Calculated properties

According to GGA-PBE, HfN (space group P63/mmc) has a volume of 12 Å^3/atom. Measurements on HfN (Fm-3m) find a volume of 11.53 Å³/atom (diffraction).

At the r2SCAN meta-GGA level, GeSi11 (space group Pmm2, #25) shows a volume of 20 Å^3/atom.